Q: What does HSE06 give for BST50 [Pmm2, No. 25] (remark: without LO-TO splitting)?
A: The highest zone-center phonon is 803 cm-1.

Q: What does PET-OMAD-S (machine-learned potential) give for Nb$_3$Pd$_2$ [I4/mmm, No. 139] (remark: without LO-TO splitting)?
A: The highest zone-center phonon is 222 cm-1.

Q: What does r2SCAN give for Y6As2P3Te [C2/m] (remark: without LO-TO splitting)?
A: The highest zone-center phonon is 309 cm-1.

Q: What does PET-MAD-S 1.6 (machine-learned potential) give for Al$_8$As$_4$Bi$_6$GaIn [Pm, No. 6] (remark: without LO-TO splitting)?
A: The highest zone-center phonon is 348 cm-1.

Q: What does MACE-MPA-0 (machine-learned potential) give for O$_8$PbSb$_2$Sn [C2/m, No. 12] (remark: without LO-TO splitting)?
A: The highest zone-center phonon is 743 cm-1.

Task: estimate the rev-vdW-DF2 result for HfS$_2$Se$_2$Ti [P$\bar{3}$m1, No. 164] (remark: without LO-TO splitting).
Answer: highest zone-center phonon 333 cm-1

Task: estimate the SevenNet-0 (machine-learned potential) result for AlInSe$_2$ [R$\bar{3}$m, No. 166] (remark: without LO-TO splitting).
Answer: highest zone-center phonon 321 cm-1

Q: What does HSE06 give for CoCsS$_2$ [R3m, No. 160] (remark: without LO-TO splitting)?
A: The highest zone-center phonon is 366 cm-1.

Task: estimate the SevenNet-l3i5 (machine-learned potential) result for AuInSn$_4$ [I$\bar{4}$m2, No. 119] (remark: without LO-TO splitting).
Answer: highest zone-center phonon 141 cm-1

Task: estimate the PBEsol result for IrSi$_2$Ti$_2$ [P4/mbm, No. 127] (remark: without LO-TO splitting).
Answer: highest zone-center phonon 485 cm-1

Task: estimate the PBEsol result for CdS$_2$Zn [P$\bar{4}$m2, No. 115] (under biaxial strain of +1.6% in the (110) plane) (remark: without LO-TO splitting).
Answer: highest zone-center phonon 312 cm-1

Q: What does PBEsol+D3 give for Bi$_2$TeZn [R3m, No. 160] (remark: without LO-TO splitting)?
A: The highest zone-center phonon is 184 cm-1.

When InN (F-43m) is measured, the highest zone-centre phonon is 457 cm⁻¹ (film, Raman scattering).
Task: estimate the r2SCAN result for rock-salt indium nitride (under biaxial strain of -2.4% in the (001) plane) (remark: without LO-TO splitting).
Answer: highest zone-center phonon 368 cm-1

Task: estimate the SevenNet-0 (machine-learned potential) result for VCo2Si3 [R3m] (remark: without LO-TO splitting).
Answer: highest zone-center phonon 370 cm-1

Q: What does PBEsol give for NaCl-type yttrium monosulfide (remark: without LO-TO splitting)?
A: The highest zone-center phonon is 300 cm-1.

Q: What does rVV10 give for C$_8$H$_6$O$_4$ [P$\bar{1}$, No. 2] (1 GPa) (remark: without LO-TO splitting)?
A: The highest zone-center phonon is 3175 cm-1.

Task: estimate the PET-MAD-S 1.6 (machine-learned potential) result for Cl$_6$InW [F$\bar{4}$3m, No. 216] (remark: without LO-TO splitting).
Answer: highest zone-center phonon 380 cm-1

Q: What does SevenNet-0 (machine-learned potential) give for Sn3SeSTe [C2/c] (remark: without LO-TO splitting)?
A: The highest zone-center phonon is 165 cm-1.

Task: estimate the PET-OMat-S (machine-learned potential) result for B$_4$Mo$_3$Pt [Pmmm, No. 47] (remark: without LO-TO splitting).
Answer: highest zone-center phonon 768 cm-1

Task: estimate the PBEsol result for AsC$_2$V$_4$Zn [P$\bar{6}$m2, No. 187] (remark: without LO-TO splitting).
Answer: highest zone-center phonon 701 cm-1

Task: estimate the GFN1-xTB (tight binding) result for Pb$_5$SSe$_4$ [C2/m, No. 12] (remark: without LO-TO splitting).
Answer: highest zone-center phonon 248 cm-1

Task: estimate the MACE-MPA-0 (machine-learned potential) result for CrMo$_8$ [I4/mmm, No. 139] (remark: without LO-TO splitting).
Answer: highest zone-center phonon 255 cm-1

Q: What does HSE06 give for WRu2Zn [P4/mmm] (remark: without LO-TO splitting)?
A: The highest zone-center phonon is 235 cm-1.

Task: estimate the EAM (force field) result for TaPd7 [Fm-3m] (remark: without LO-TO splitting).
Answer: highest zone-center phonon 209 cm-1

Task: estimate the HSE06 result for Au$_4$PtY [F$\bar{4}$3m, No. 216] (remark: without LO-TO splitting).
Answer: highest zone-center phonon 239 cm-1

Task: estimate the SevenNet-0 (machine-learned potential) result for AsF$_3$O$_4$Sn$_3$ [R3, No. 146] (remark: without LO-TO splitting).
Answer: highest zone-center phonon 764 cm-1

Q: What does MACE-MPA-0 (machine-learned potential) give for Al$_5$CsS$_8$ [C2/m, No. 12] (remark: without LO-TO splitting)?
A: The highest zone-center phonon is 420 cm-1.

Task: estimate the PBEsol result for LaNi$_2$O$_4$ [I4$_1$/a, No. 88] (remark: without LO-TO splitting).
Answer: highest zone-center phonon 638 cm-1

Task: estimate the PBEsol result for YNi2TaO6 [R3] (remark: without LO-TO splitting).
Answer: highest zone-center phonon 716 cm-1

Q: What does PET-OMat-S (machine-learned potential) give for Al$_2$LaY [P4/mmm, No. 123] (remark: without LO-TO splitting)?
A: The highest zone-center phonon is 210 cm-1.

Task: estimate the PET-MAD-S 1.6 (machine-learned potential) result for Ca3In4Al2 [C2/m] (remark: without LO-TO splitting).
Answer: highest zone-center phonon 261 cm-1

Task: estimate the CHGNet 0.3.0 (machine-learned potential) result for Al$_2$AsP [P$\bar{4}$m2, No. 115] (remark: without LO-TO splitting).
Answer: highest zone-center phonon 322 cm-1